Lattice constant a, by material and method

TmNi2Al3 (P6/mmm). Calculations give 8.955 Å with PBE. In the lab it is 9 Å (HoNi2.6Ga2.4 type).

tetradymite-type Sb2Te2Se (R-3m). Calculations give 4.242 Å with PBE, 4.181 Å with PBEsol and 4.22 Å with r2SCAN. Measurements give 4.178 Å (rhombohedral tetradymite, 300 K, hexagonal setting, powder XRD) and 4.188 Å (302 K, diffraction).

Ba2Mn2OSe2F2 (I4/mmm). Calculations give 4.225 Å with PBEsol. In the lab it is 4.276 Å (powder, 295 K, X-ray Rietveld refinement).

elpasolite Cs2NaYF6 (Fm-3m). Calculations give 8.996 Å with PBEsol, 9.19 Å with PBE and 9.109 Å with HSE06. In the lab it is 9.075 Å (powder, diffraction) and 9.057 Å (powder X-ray diffraction).

cubic Hf3N4 (I-43d). Calculations give 6.696 Å with PBE0, 6.596 Å with LDA and 6.695 Å with HSE06. Measurements give 6.701 Å (powder X-ray diffraction) and 6.702 Å (powder).

UAuSn (P63/mmc). Calculations give 5.019 Å with PBEsol. In the lab it is 4.717 Å (CaIn2 type).

CaGe2Zn2 (I4/mmm). Calculations give 4.254 Å with r2SCAN. Measurements give 4.21 Å (diffraction).

layered perovskite La2Ag2Ti3O10. Calculations give 3.795 Å with LDA. Experiment gives 3.825 Å (diffraction).

C15 LaIr2. Calculations give 7.59 Å with LDA, 7.702 Å with r2SCAN and 7.738 Å with PBE. Experiment gives 7.686 Å (C15 Cu2Mg type), 7.694 Å (single crystal, single-crystal X-ray diffraction) and 7.688 Å (C15 Cu2Mg type).

chalcopyrite AgAlSe2 (I-42d). Calculations give 5.908 Å with PBEsol, 6.002 Å with r2SCAN and 6.007 Å with HSE06. In the lab it is 5.968 Å (chalcopyrite, 298 K), 5.96 Å (chalcopyrite, 298 K), 5.956 Å (diffraction) and 5.95 Å (chalcopyrite).

KAs4O6I (P6/mmm). Calculations give 5.285 Å with PBEsol, 5.289 Å with HSE06 and 5.295 Å with r2SCAN. Measurements give 5.281 Å (X-ray diffraction) and 5.27 Å (diffraction).

L12 Ni3Ge. Calculations give 3.533 Å with r2SCAN, 3.579 Å with PBE and 3.526 Å with PBEsol. Measurements give 3.572 Å, 3.57 Å (ordered Cu3Au type), 3.56 Å (L1_2) and 3.556 Å (Cu3Au type).